Computed values

δ-Ni₂Al₃ (P-3m1) | PET-OMat-S (machine-learned potential) | volume per atom: 13.8 Å3/atom
Ba2TiPbO6 (Amm2) | SevenNet-l3i5 (machine-learned potential) | volume per atom: 15.3 Å3/atom
cubic cadmium zirconate | r²SCAN | volume per atom: 13.8 Å3/atom
MnSn₂O₅ (Cmcm) | PBE+U | volume per atom: 14.1 Å3/atom
lithium indium ditelluride (LiInTe₂) (P3m1) | LAK | volume per atom: 34.9 Å3/atom
Zr₃GeO₈ (I-42m) | DFT-LDA | volume per atom: 10.6 Å3/atom; vs experimental value: volume = 10.91 Å³/atom (diffraction)
Eu₂CrMnSb₄ (Imm2) | GGA-PBE | volume per atom: 25.8 Å3/atom
lanthanum lutetium oxide (LaLuO₃) (P3m1) | GGA-PBE | volume per atom: 14.9 Å3/atom